Simulation summary

Be2 S1 Te3 Zn2 (Pmm2, no. 25), 2 GPa
functional: DFT (r2SCAN)
V/N: 22.5 Å³/atom

strontium pyrotantalate (Sr₂Ta₂O₇) (Cmc2₁, no. 36), (001) biaxial strain, ε = +2%
functional: DFT (r2SCAN)
remark: doubtful
direction-averaged hole mass mh (harmonic mean): 1.917 m0

GeSc2Te4 (R-3m)
functional: DFT (r2SCAN)
remark: doubtful: it includes the strain energy of another functional's geometry
ΔE relative to R3m: 624.2 meV per atom

NiAs-type aluminum arsenide (P6₃/mmc, no. 194), (0001) biaxial strain, ε = -2%
functional: DFT (r2SCAN)
theoretical energy gap: 0.00 eV
experiment: unstrained AlAs (zincblende): band gap = 2.23 eV (indirect, X valley)

Al3 Ce1 Fe2 (P6/mmm, no. 191)
functional: DFT-LDA
remark: not the ground state
total magnetic moment per atom: 0.22 μ_B/atom

TaNb5N6 (R3)
functional: DFT-LDA
remark: doubtful: it includes the strain energy of another functional's geometry
formation energy from the elements: -1.29 eV/atom

C₂H₃P (Cmc2₁, no. 36)
functional: r2SCAN+rVV10
remark: doubtful
electron effective mass: 1.33 m0

Au1 C2 Ge1 W4 (P-6m2, no. 187), with the lattice vectors of Cr₄AuGeC₂
functional: DFT (r2SCAN)
theoretical energy gap: 0.00 eV

In1 La2 O2 (I4/mmm, no. 139)
functional: MACE-MPA-0 (machine-learned potential)
V/N: 24.0 Å³/atom

Ag2 Cd1 Se3 Si1 Te1 (Cm, no. 8), 1 GPa
functional: PBEsol+D3(BJ)
theoretical minimum direct band gap: 0.280 eV

Fe3 Mn2 Ni3 Pt2 (P4/mmm, no. 123)
functional: DFT (r2SCAN)
remark: doubtful
total magnetic moment per atom: 0.54 μ_B/atom

Be8 Hf1 Ta3 (Fmmm, no. 69)
functional: r2SCAN-L
average DOS within approximately ±0.4 eV of the Fermi level: 0.346 states/eV per atom

Al2 As3 In4 N3 (P3m1, no. 156), with the lattice vectors of In₄Ga₂N₃As₃
functional: DFT (PBEsol)
average DOS within approximately ±0.4 eV of the Fermi level: 0.146 states/eV per atom

Na2PbI4 (P2/m)
functional: PET-OMat-S (machine-learned potential)
V/N: 40.8 Å³/atom

Cu2 S5 Sr2 U1 (C2/m, no. 12)
functional: DFT-LDA
total magnetic moment per atom: 0.20 μ_B/atom

Al3 Ga1 N2 P2 (P3m1, no. 156)
functional: OFR2
formation energy from the elements: -0.60 eV/atom

Ga2 In2 Se1 Te3 (R3m, no. 160), (0001) biaxial strain, ε = -3.6%
functional: DFT (r2SCAN)
out-of-plane strain ε⊥ for the (0001) orientation: 2.941 %

MnZnB (Cmmm)
functional: r2SCAN+rVV10
V/N: 10.8 Å³/atom

Ag8 Cu1 Sn3 (P3m1, no. 156)
functional: DFT (r2SCAN)
V/N: 19.5 Å³/atom

Ga2 Ge2 H12 N2 (P2₁/c, no. 14)
functional: r2SCAN+rVV10
mass per unit volume: 2.472 g/cm^3
mean nearest-neighbour distance: 1.373 Å
cell length a: 4.765 Å
unit cell dimension b: 7.406 Å
cell parameter along the c axis: 13.01 Å
conventional-cell β: 108.1 degrees

Fe4 Ge4 Hf2 Ta1 (Immm, no. 71)
functional: DFT (r2SCAN)
average DOS within approximately ±0.4 eV of the Fermi level: 0.547 states/eV per atom
spin polarization around the Fermi energy: -35.18 %
largest on-site spin moment: 2.244 Bohr magnetons

Fe1 Ni1 Pt2 (P4/mmm, no. 123), [110]–[001] shear strain: +6.75%
functional: hybrid DFT (HSE06)
remark: doubtful: the cells may be in different spin or electronic states, so their differences needn't come from the stated change
average DOS within approximately ±0.2 eV of the Fermi level: 0.329 states/eV per atom
spin polarization around the Fermi energy: -33.55 %
largest on-site spin moment: 3.711 Bohr magnetons

CuO (P63mc)
functional: DFT (PBEsol)
V/N: 11.1 Å³/atom
experiment: CuO (C2/c): volume = 10.11 Å³/atom (diffraction)

Cs1 Fe1 Sb1 (P4/nmm, no. 129), 2 GPa
functional: mBEEF
total magnetic moment per atom: 0.00 μ_B/atom